MACE-MPA-0 (machine-learned potential) predicts that tetragonal Hf2TaNbCr8 (#115) has an enthalpy of formation of -0.1 eV atom⁻¹.
PBEsol gives monoclinic In3TiSn2O6 (#12) (C2/m chemical order, 56% hetero-pairs) an enthalpy of formation of -1.4 eV atom⁻¹.
PBEsol gives monoclinic PbCd2SnSe4 (#5) an enthalpy of formation of -0.5 eV atom⁻¹.
r2SCAN gives Ba2Zn7Cd (P-4m2) an enthalpy of formation of -0.2 eV atom⁻¹.
OFR2 gives monoclinic BaTaO2 (#12) an enthalpy of formation of -1.9 eV atom⁻¹.
OFR2 predicts that tetragonal Pb2AlBiO6 (#87) has an enthalpy of formation of -1.5 eV atom⁻¹.
HSE06 gives rhombohedral Ta6Pt7 (#166) an enthalpy of formation of -0.6 eV atom⁻¹.
PBEsol gives tetragonal Ca2VO4 (#139) an enthalpy of formation of -2.9 eV atom⁻¹.
PBEsol predicts that trigonal ZnGeF6 (#163) has an enthalpy of formation of -2.4 eV atom⁻¹.
r2SCAN gives triclinic Ag2Ga2SSe3 (#1) (P1 chemical order, 50% hetero-pairs) an enthalpy of formation of -0.4 eV atom⁻¹.
PBEsol predicts that orthorhombic Au2ScInS4 (#17) has an enthalpy of formation of -0.6 eV atom⁻¹.
TM predicts that Pt2CuZn (Cmmm) has an enthalpy of formation of -0.4 eV atom⁻¹.
HSE06 predicts that tetragonal Be2GeSiBi4 (#82) (remark: doubtful: it includes the strain energy of another functional's geometry) has an enthalpy of formation of 0.2 eV atom⁻¹.
r2SCAN+D3(BJ) predicts that trigonal CuSbF6 (#163) has an enthalpy of formation of -2.2 eV atom⁻¹.
PET-OMAD-S (machine-learned potential) gives monoclinic TiMo3SSe7 (#6) (remark: doubtful: it includes the strain energy of another functional's geometry) an enthalpy of formation of -0.8 eV atom⁻¹.
r2SCAN gives orthorhombic AuCuCoSn (#40) an enthalpy of formation of 0.1 eV atom⁻¹.
r2SCAN predicts that hexagonal MgZnSSe (#186) has an enthalpy of formation of -1.2 eV atom⁻¹.
PBEsol predicts that tetragonal Cu2CoGeTe4 (#121) (remark: not the ground state) has an enthalpy of formation of 0.0 eV atom⁻¹.
r2SCAN predicts that HoSeH (P-6m2) (remark: not the ground state) has an enthalpy of formation of -1.5 eV atom⁻¹.
r2SCAN gives tetragonal MgSc2Ni (#123) an enthalpy of formation of -0.3 eV atom⁻¹.
PBEsol gives Y4InGaN2 (P-6m2) an enthalpy of formation of -1.1 eV atom⁻¹.
HSE06 gives TaIrCuIn (F-43m) (remark: doubtful: it includes the strain energy of another functional's geometry) an enthalpy of formation of -0.3 eV atom⁻¹.
rMS-RPBEl gives cubic ZnPd2In (#225) an enthalpy of formation of -0.5 eV atom⁻¹.
SCAN+rVV10 gives L10 FePt (P4/mmm) an enthalpy of formation of -0.5 eV atom⁻¹. When it is measured, the formation enthalpy is -45.9 kJ/mol (give or take 0.02).